VSe (Cmcm) by rSCAN -> theoretical E_gap 0.97 eV
TiMo3 (#166) by EAM (force field) (remark: without LO-TO splitting) -> ω_max(Γ) 311 cm^-1
BAlPSb (#25) by DFT (PBE) (remark: doubtful) -> unit cell dimension a 3.543 Å
selenium (#14), -0.5% biaxial strain in the (001) plane by rev-vdW-DF2 -> average volume per atom 29.3 Å³/atom [experimental value: unstrained Se (P21/c): volume 30.13 Å³/atom (diffraction)]
wurtzite GaSb (P63mc) by DFT-LDA -> elastic stiffness coefficient c44 26.95 GPa
Sn2PtS5Se (#8), +1% biaxial strain in the (100) plane by PBE+D3(BJ) (remark: doubtful: the result may have an error that comes from the set-up or the analysis) -> CBM effective mass 1.05 m₀
RhIr3O8 (#65), +3.38% shear strain between [001] and [010] by MACE-MPA-0 (machine-learned potential) -> strain energy per atom 3.740 meV per atom, stress in shear 3.200 GPa
germanium-IV, at 1 GPa by GFN1-xTB (tight binding) -> DOS within ~0.2 eV of EF 0.169 states/eV per atom
cadmium metastannate (#8) by mBJ (remark: doubtful) -> directional harmonic mean hole mass ⟨1/mh*⟩⁻¹ 3.972 m₀
VReSe4, two-dimensional (2D) nanosheet by r2SCAN meta-GGA -> electron affinity (EA) 4.29 eV
AlBP2 (P3m1) by DFT (PBEsol) -> E_form -0.20 eV per atom
WSSe, two-dimensional (2D) nanosheet, +1.6% biaxial strain in its plane by PBE0@PBE -> theoretical E_gap 2.75 eV
AuZn3 (Pm-3m) by MACE-MPA-0 (machine-learned potential) -> average volume per atom 15.4 Å³/atom [experimental value: AuZn3 (Pm-3n): volume 15.43 Å³/atom (diffraction)]
IrNiSi (#216) by r2SCAN meta-GGA -> DOS within ~0.2 eV of EF 0.838 states/eV per atom, mean carrier speed at the Fermi energy 3.525 10⁵ m/s
ScBiAl2O6 (#121) by DFT-LDA -> average volume per atom 9.8 Å³/atom
Ga2NP (#164), at 3 GPa by rVV10 -> DOS within ~0.2 eV of EF 0.259 states/eV per atom
InAlN2 (#156) by AM05 -> theoretical min. direct gap 0.579 eV [experimental value: Al0.5In0.5N (alloy, wurtzite, P63mc): optical gap 2.56 eV (film, sputtered on sapphire, degenerate n-type 10^20-10^21 cm-3, Burstein-Moss shifted)]
HfWO5 (#6) by MACE-MPA-0 (machine-learned potential) -> average volume per atom 14.6 Å³/atom
PbMg2N2 (#164), on the lattice of CaMg2N2 by DFT (PBE) -> mean nearest-neighbour distance 2.220 Å, average nearest-neighbor distance at the 6-coordinate Pb site 2.724 Å
potassium chloride, -3.6% biaxial strain in the (001) plane, other dimensions held by GW (G0W0 from PBE) -> theoretical E_gap 8.06 eV [experimental value: unstrained KCl (Fm-3m): band gap 8.5 eV]
ZrTiCu2 (#99), +1% biaxial strain in the (001) plane, other dimensions held by DFT (PBEsol) (remark: doubtful) -> magnetization M 0.27 Bohr magnetons per atom
Au2P (Fd-3m) by DFT (PBE) -> theoretical E_gap 0.00 eV
AuCd3 (Pm-3m) by DFT (PBEsol) -> average volume per atom 19.2 Å³/atom [experimental value: AuCd3 (P63cm): volume 20.38 Å³/atom (diffraction)]
SnZrS2Te2 (#187) by DFT-LDA -> DOS within ~0.2 eV of EF 0.422 states/eV per atom
Fe3NiP (Pm-3m) by DFT (PBEsol) (remark: doubtful) -> DOS at EF 1.200 states/eV per atom, spin polarization near the Fermi level -71.38 %
Cu6STe5 (Pmm2), +1% biaxial strain in the (001) plane by PBE+D3(BJ) -> unit cell dimension a 3.299 Å, unit-cell parameter b 3.950 Å, c 18.90 Å, crystallographic density Dx 7.087 g/cm^3, mean nearest-neighbour distance 2.515 Å, min. Cu–1NN distance 2.273 Å
TaCu (#187) by MACE-MPA-0 (machine-learned potential) -> elastic stiffness coefficient c44 23.04 GPa, Poisson's ratio νH in the Hill approximation 0.439, longitudinal sound velocity vl (polycrystalline) 3.444 km s⁻¹, aggregate shear-wave velocity VS 1.137 km s⁻¹, Debye temperature from elastic wave velocities 155.4 K
Au2ZnGeS4 (I-42m) by r2SCAN meta-GGA (remark: doubtful: the gap is so narrow that the bands may be crossed or inverted) -> theoretical min. direct gap 0.031 eV
Cd5SeTe4 (I-4), +1.5% uniaxial strain along [110] by HSE06@PBE -> theoretical min. direct gap 1.377 eV [experimental value: unstrained Cd5SeTe4 (alloy, F-43m): band gap 1.43 eV (photoluminescence)]
Pt2Cu2InAl (P-6m2) by DFT (PBEsol) -> DOS at EF 0.299 states/eV per atom
RuNi (#166), +2% biaxial strain in the (0001) plane by SevenNet-0 (machine-learned potential) -> strain energy per atom 14.19 meV per atom, mean in-plane stress (negative in compression) 8.762 GPa
W2MoS6, sheet, +1.6% uniaxial strain in its plane, at right angles to a shortest lattice vector by DFT (PBE) -> VBM depth below vacuum 5.60 eV